Simulation summary

## RbTiBr3 (P63/mmc), (11-20) in-plane biaxial strain of -2.4%
DFT (LDA) results
calculated band gap Eg: 0.00 eV

## sulfur dioxide (Fm-3m)
rev-vdW-DF2 results
calculated band gap Eg: 0.00 eV

## aluminum arsenide (Pa-3)
PET-OMat-S (machine-learned potential) results
volume per atom: 21.6 A^3/atom
experiment: AlAs (F-43m): volume = 22.67 Å³/atom (diffraction)

## NaCu2LaP2 (P-3m1)
DFT (r2SCAN) results
ΔHf: -0.84 eV/atom